{"compound": "MgAl2O4 (magnesium aluminum oxide)", "space_group": "I4/mmm, tetragonal", "method": "rSCAN", "remark": "doubtful: the gap is so narrow that the bands may be crossed or inverted", "calculated electronic band gap [eV]": 0.08}
{"compound": "GeBi4Te7", "space_group": "P-3m1", "system": "+2.4% uniaxial strain along [11-20]", "method": "rev-vdW-DF2", "lattice constant a [angstrom]": 4.398, "lattice parameter c [angstrom]": 23.75, "density [g/cc]": 7.416, "nearest-neighbor distance averaged over all atoms [angstrom]": 3.081, "distance from tellurium to the closest atom in its first coordination shell [angstrom]": 3.022, "distance from tellurium to the furthest atom in its first coordination sphere [angstrom]": 3.288, "lab value": "unstrained GeBi4Te7 (hexagonal, P-3m1): density 7.61 g/cm³; unstrained GeBi4Te7 (trigonal, P-3m1): a = 4.351 Å"}
{"compound": "HfSi2CGe2", "space_group": "P3m1, trigonal", "method": "PBEsol", "DOS within ~0.2 eV of E_F [states/eV per atom]": 0.408}
{"compound": "2H-tungsten diselenide", "system": "-1.2% biaxial strain in the (0001) plane", "method": "PBE+D3(BJ)", "E_strained − E_unstrained [meV per atom]": 4.535, "⟨σ_∥⟩ (tension positive) [GPa]": -2.955}
{"compound": "VNb2Ta2C5", "space_group": "Imm2, orthorhombic", "method": "BLYP", "remark": "doubtful: it includes the strain energy of another functional's geometry", "ΔE_f [eV atom⁻¹]": -0.63}
{"compound": "NbSe2 (niobium diselenide)", "space_group": "P6_3/mmc, hexagonal", "method": "LDA", "DOS within ~0.2 eV of E_F [states/eV per atom]": 0.927}
{"compound": "FeNdErAs2", "space_group": "C2/m, monoclinic", "method": "PBE", "ΔE_f [eV atom⁻¹]": -0.88}
{"compound": "Ga4PSb3", "space_group": "Pmm2", "method": "PBEsol", "V/N [Å3/atom]": 26.2}
{"compound": "Hf3TiO8", "space_group": "Amm2", "method": "PBEsol", "remark": "doubtful", "directional harmonic mean hole mass ⟨1/m_h*⟩⁻¹ [m_0]": 1.521}
{"compound": "Si5C3Ge2", "space_group": "R3m, rhombohedral", "system": "+1.12% shear strain between [0001] and [1-100]", "method": "PBEsol", "DOS within ~0.2 eV of E_F [states/eV per atom]": 0.233, "E_strained − E_unstrained [meV per atom]": 0.112, "shearing stress (τ) [GPa]": 0.274}
{"compound": "ordered Hf0.5Zr0.5N", "space_group": "P-6m2, hexagonal", "method": "SCAN", "ΔE_f [eV atom⁻¹]": -1.95}
{"compound": "ordered NiGe0.5Si0.5", "space_group": "Pmn2_1, orthorhombic", "system": "+2% uniaxial strain along [100]", "method": "PBE", "calculated electronic band gap [eV]": 0.00}
{"compound": "Ge2SiN4", "space_group": "P2_1/m, monoclinic", "system": "-0.75% biaxial strain in the (001) plane", "method": "PBE0@PBE", "calculated electronic band gap [eV]": 5.29}
{"compound": "CdSbS2Br", "space_group": "C2/m, monoclinic", "method": "r2SCAN", "V/N [Å3/atom]": 25.2, "lab value": "volume 24.56 Å³/atom (293 K, diffraction)"}
{"compound": "Hf3SnO8", "space_group": "C2/m, monoclinic", "method": "HSE06@PBE", "calculated E_g^dir [eV]": 4.356}
{"compound": "Al2In5PAs6", "space_group": "Imm2, orthorhombic", "method": "PBEsol", "remark": "doubtful: the gap is so narrow that the bands may be inverted", "directional harmonic mean hole mass ⟨1/m_h*⟩⁻¹ [m_0]": 0.055}